Computed values

Within SevenNet-0 (machine-learned potential), MgTaCo4Ga2 (P4/mmm) (+2.25% uniaxial strain along [110]) is found to have a volume of 12.8 Å³ per atom.
ordered In2.5Ga0.5Te4 (I-4) was studied in DFT-PBEsol, where its volume equals 31.7 Å³ per atom.
niobium tungsten selenide (NbWSe5) (P2_1/m) (under biaxial strain of +2.4% in the (100) plane) was studied in GFN1-xTB (tight binding), where its volume equals 19.0 Å³ per atom.
ZnSnGe2O6 (R3) (R3-type order, 29% pairs of dissimilar atoms) was studied in DFT-r2SCAN, where its volume equals 11.0 Å³ per atom.
When CO2 (Pa-3) at ambient pressure is measured, the volume is 14.82 Å³/atom (150 K, diffraction). Within SevenNet-0+D3(BJ) (machine-learned potential), CO2 (Pbcn) (at 2 GPa) is found to have a volume of 12.9 Å³ per atom.
In3NP2 (P3m1) was studied in PET-OMat-S (machine-learned potential), where its volume equals 22.8 Å³ per atom.
Within HSE06+D3(BJ), C7H3F2As (P2_1/m) is found to have a volume of 13.4 Å³ per atom.
Within vdW-DF-C09, TaIrCuIn (F-43m) is found to have a volume of 15.8 Å³ per atom.
Within DFT-PBEsol, IrCoPb2 (P4/mmm) is found to have a volume of 18.1 Å³ per atom.
Measurements on C5H4O3 (P21/c) at ambient pressure find a volume of 9.97 Å³/atom (120 K, diffraction). C5H4O3 (P2_1/c) (pressure: 8 GPa) was studied in MACE-MPA-0+D3(BJ) (machine-learned potential), where its volume equals 8.1 Å³ per atom.
yttrium germanide (YGe) (P6_3/mmc) (starting from the NiAs-type structure) was studied in PET-OMAD-S (machine-learned potential), where its volume equals 24.7 Å³ per atom.
antimonyl bromide (P4/nmm) was studied in rev-vdW-DF2, where its volume equals 20.0 Å³ per atom.
Within MACE-MPA-0 (machine-learned potential), Sc3P2Bi (P6_3/mmc) is found to have a volume of 21.2 Å³ per atom.
NbZnI4 (C2/m) was studied in rev-vdW-DF2, where its volume equals 31.6 Å³ per atom.
Within DFT-PBEsol, InAl5PSb5 (P3m1) is found to have a volume of 28.4 Å³ per atom.
Experiment gives CsReF6 (R-3) a volume of 18.11 Å³/atom (diffraction). cesium rhenium fluoride (CsReF6) (R-3) was studied in DFT-r2SCAN, where its volume equals 18.4 Å³ per atom.